Compound, Space group, Functional, Result, lab value
barium platinum arsenide BaPtAs, "P6₃/mmc, hexagonal", r2SCAN+rVV10, magnetic moment 0.0 μB per atom, -
Hf₃Al₂ intermetallic, "P4₂/mnm, tetragonal", "PBEsol, Reuss's bound at 300 K", Reuss bulk modulus at 300 K by PBEsol 118 GPa, -
calcium palladium phosphide Ca₂Pd₄P₃, "I4̄m2, tetragonal", r2SCAN, density 6.17 g/cm³; energy above competing phases -12 meV/atom; cohesive energy 4.39 eV/atom; states at Fermi level 0.35 per eV per atom, -
ThPt2, I4/mmm, r2SCAN, calculated band gap 0.0 eV, "band gap = 0 eV (metallic, no gap)"
half-Heusler ScRhTe, -, optB86b-vdW, density 7.42 g/cm³; energy above competing phases -58 meV/atom, -
BiScB2S6, R-3, r2SCAN+rVV10, formation energy -0.8 eV per atom, -
BaIn2P2, P63/mmc, r2SCAN, calculated band gap 0.5 eV, -
NaAlSeS, "Ima2, orthorhombic", r2SCAN+rVV10, density 3.16 g/cm³; energy above competing phases 28 meV/atom; cohesive energy 3.95 eV/atom, -
rubidium silver hafnium telluride RbAgHfTe₃, "P2₁/m, monoclinic", "r2SCAN+rVV10, averaged at 300 K", mean hole mass 0.43 mₑ, -
LaCu2Si2, I4/mmm, r2SCAN, volume 17 Å³ per atom, -
lithium scandium rhodium germanide LiScRhGe, "F4̄3m, cubic", linear response in PBEsol, electron-phonon coupling λ 0.53, -
lithium molybdenum oxide Li₄MoO₅, "P1̄, triclinic", "a learned potential, Reuss's bound at 300 K, on a structure that the potential relaxed and DFT didn't", Reuss bulk modulus at 300 K by a learned potential 72.4 GPa, -
thallium gallium sulfide TlGa₂S₂, "P6̄m2, hexagonal", r2SCAN+rVV10, share of sunlight that a flat surface absorbs 60 %; plasmonic quality −ε1/ε2 at 633 nm 0.00; reflectance at 633 nm 21 %; transmittance of daylight through a film 10 nm thick 74 %; contrast of the reflectance between polarisations at 633 nm 14 points, -
calcium magnesium antimonide CaMg₂Sb₂, "P3̄m1, trigonal", r2SCAN, electronic permittivity by r2SCAN 8.89, -
thallium barium sulfide TlBa₄S₅, "I4/m, tetragonal", r2SCAN, volume 32 Å³ per atom, -
NiAl3Ge, R-3m, "r2SCAN, from the optical spectrum", plasma energy of the free electrons 7.51 eV, -